First-principles data

According to BLYP, β-K2SO4-type O4SeTl2 (remark: it relaxed far from the starting structure) has a unit cell dimension a of 8.443 Å, a lattice parameter b of 6.624 Å and a c lattice constant of 11.578 Å. Measurements on it find a = 7.939, b = 6.084, c = 10.965 Å (diffraction, on the paper's own axes).